When GaP (P63mc) is measured, the band gap is 2.19 eV (nanostructure, film, 10 K, photoluminescence excitation). Within DD-RSH-CAM, wurtzite gallium(III) phosphide (+1.6% [112̄0] uniaxial strain, lateral dimensions fixed) is found to have a computed band gap of 2.03 eV.
cubic Mg₃ZnTe₄ (P4̄3m, cubic) (biaxially strained by +4.5% in the (111) plane, cell otherwise fixed) was studied in HSE06, where its computed band gap equals 2.28 eV.